Calculated properties

AgCrS2 (silver chromium disulfide) [R3m, #160] (+2% uniaxial strain parallel to [0001]) was studied in r²SCAN+rVV10, where its largest spin moment on one atom equals 3.034 μB. When unstrained AgCrS2 (R3m) is measured, the ordered moment is 2.66 μB (for Cr, 1.5 K, neutron powder diffraction).